Ga₃In₂P₂Sb₃ (space group R3m)
functional: TM
remark: doubtful: it includes the strain energy of another functional's geometry
formation energy: -0.07 eV/atom

Ga5PN3Sb (space group Imm2)
functional: PBEsol
formation energy: -0.16 eV/atom

Be₃HgS₂Se₂ (space group Pmm2)
functional: r2SCAN
formation energy: -0.81 eV/atom

lead metavanadate (space group C2/m)
functional: PBEsol
formation energy: -2.15 eV/atom
experimental value: PbV2O6 (Pnma): formation enthalpy -1842 kJ/mol (room-temperature solution calorimetry)